{"formula": "wurtzite InSb", "xc": "PET-OMat-S+D3(BJ) (machine-learned potential)", "remark": "without LO-TO splitting", "highest optical phonon frequency at Γ [cm-1]": 171, "measured": "InSb (F-43m): highest zone-centre phonon 179.5 cm⁻¹ (300 K, THz-TDS and far-FTIR reflectivity)"}
{"formula": "trigonal Rb3As5O9", "sg": "P31m", "xc": "r²SCAN", "remark": "without LO-TO splitting", "highest optical phonon frequency at Γ [cm-1]": 853}